Q: What does revPBE give for NbGa2 in P6/mmm?
A: The computed electronic band gap is 0.0 eV.

Q: What does WC give for Sr2ScNbO6 in I4/m?
A: The directionally averaged hole effective mass (harmonic mean) is 2.108 m0.

Task: estimate the PBE result for LaLuO3 in I4/mcm.
Answer: frequency of the lowest Γ-point optical mode (negative values denote imaginary frequencies) -210.0 1/cm

Experimentally, LiNbO3 (R3c) has a volume of 10.62 Å³/atom (300 K, diffraction).
Q: What does PBEsol give for LiNbO3 in C2/m?
A: The mean atomic volume is 12 Å^3/atom.

Q: What does PBEsol give for Li6S2HCl in C2 (remark: doubtful)?
A: The directionally averaged hole effective mass (harmonic mean) is 1.698 m0.

Task: estimate the r²SCAN result for double perovskite Cs2CuBiCl6.
Answer: ΔEf -1.6 eV/atom

Q: What does PBE0@PBE give for Mg4S3Te in Pm (+2.25% uniaxial strain along [010])?
A: The computed electronic band gap is 3.8 eV.

Task: estimate the HSE06@PBE result for Ba2CaWS6 in I4/m (biaxially strained by +3% in the (100) plane) (remark: doubtful: the step to a band edge, which was taken from another method's bands, may not hold here).
Answer: computed electronic band gap 1.0 eV

Q: What does LDA give for TiMo7 in C2/m (uniaxial [001] strain of -3%) (remark: doubtful)?
A: The strain energy is 12.46 meV atom⁻¹.

Q: What does PBEsol give for TaAlN in P4/nmm (remark: without LO-TO splitting)?
A: The highest Γ-point phonon frequency is 637 1/cm.

As measured, GeO2 (P42/mnm) has a formation enthalpy of -2.005 eV/atom (tetragonal, 298 K).
Q: What does PBEsol give for rutile GeO2?
A: The ΔEf is -1.7 eV/atom.

Q: What does r²SCAN+D3(BJ)-ATM give for tetragonal perovskite KNbO3 (uniaxial [110] strain of -2.25%)?
A: The computed minimum direct band gap is 2.852 eV.

Task: estimate the r²SCAN result for TlCu7O4 in P2/m.
Answer: computed electronic band gap 0.6 eV

Task: estimate the MACE-MPA-0 (machine-learned potential) result for RuCoGaAl in P4mm.
Answer: mean atomic volume 13 Å^3/atom

Q: What does PBE+U give for lithium niobate-type MgTiO3?
A: The directionally averaged hole effective mass (harmonic mean) is 1.800 m0.

Q: What does rev-vdW-DF2 give for VSi3C4 in P3m1?
A: The net magnetization is 0.1 μB/atom.

Task: estimate the PBE result for KSbO2S in P4mm (remark: doubtful).
Answer: density of states within about 0.2 eV of the Fermi energy 0.295 states/eV per atom

Task: estimate the PET-OMAD-S (machine-learned potential) result for SnSiO4 in Cmmm (+1% biaxial strain parallel to (001), zero out-of-plane strain).
Answer: strain energy 3.117 meV atom⁻¹ and average in-plane stress (tensile positive) 4.859 GPa

Q: What does PBE give for WMoN in R3m?
A: The ΔEf is -0.2 eV/atom.

Q: What does MACE-MPA-0 (machine-learned potential) give for MnAu2 in I4/mmm (biaxially strained by +3% in the (001) plane)?
A: The mean atomic volume is 18 Å^3/atom.

Q: What does Stillinger-Weber (force field) give for HgZnSeTe in R3m (remark: without LO-TO splitting)?
A: The highest Γ-point phonon frequency is 291 1/cm.

Task: estimate the r²SCAN+rVV10 result for ilmenite-type SnMnO3 in R-3 (pressurized to 5 GPa).
Answer: net magnetization 0.0 μB/atom

Task: estimate the HSE06@PBE result for Al3B4N7 in Cm (pressurized to 2 GPa).
Answer: computed minimum direct band gap 4.559 eV

Task: estimate the PBEsol result for Zr2Ni in I4/mcm (at 4 GPa).
Answer: volumetric strain -2.893 %

Task: estimate the LDA (VWN) result for TiNb in Pm-3m (remark: doubtful: it includes the strain energy of another functional's geometry).
Answer: energy difference ΔE with respect to the Pmmn phase -47.05 meV atom⁻¹

Task: estimate the rev-vdW-DF2 result for Ge3SiO8 in C2/m (-2.4% axial strain along [001] at fixed cross-section).
Answer: directionally averaged hole effective mass (harmonic mean) 1.329 m0

Measurements on NiSi (orthorhombic Pnma) find a = 5.186, b = 3.331 Å (Pnma setting, powder XRD, on the paper's own axes). Measurements on unstrained NiSi (B31 (MnP type), Pnma) find a density of 5.86 g/cm³.
Task: estimate the PBE result for MnP-type NiSi in Pnma (uniaxial [010] strain of -1%).
Answer: lattice parameter a 5.218 Å, cell parameter along the b axis 3.308 Å, unit-cell parameter c 5.655 Å, ρ 5.905 g/cm3, mean distance to the closest neighbouring atom 2.289 Å and shortest bond length from Ni to its first coordination sphere 2.289 Å

Q: What does r²SCAN give for Fe5Co4Ni in P4/mmm?
A: The density of states within about 0.2 eV of the Fermi energy is 0.607 states/eV per atom, the spin polarization ratio near the Fermi energy is -55.72 % and the largest atomic spin magnetic moment is 3.129 μB.

Q: What does PBEsol give for GaBNP in P3m1 (same cell size and shape as InBNP)?
A: The computed electronic band gap is 0.0 eV.

Q: What does PBE give for Hf5NbN6 in P-3m1 (biaxially strained by -0.5% in the (0001) plane)?
A: The mean atomic volume is 11 Å^3/atom.

Task: estimate the r²SCAN result for WMoP2Cl2 in P-6m2 (at 6 GPa).
Answer: density of states within about 0.2 eV of the Fermi energy 0.627 states/eV per atom

Task: estimate the PBEsol result for GaAlTe3 in Cm.
Answer: computed minimum direct band gap 0.539 eV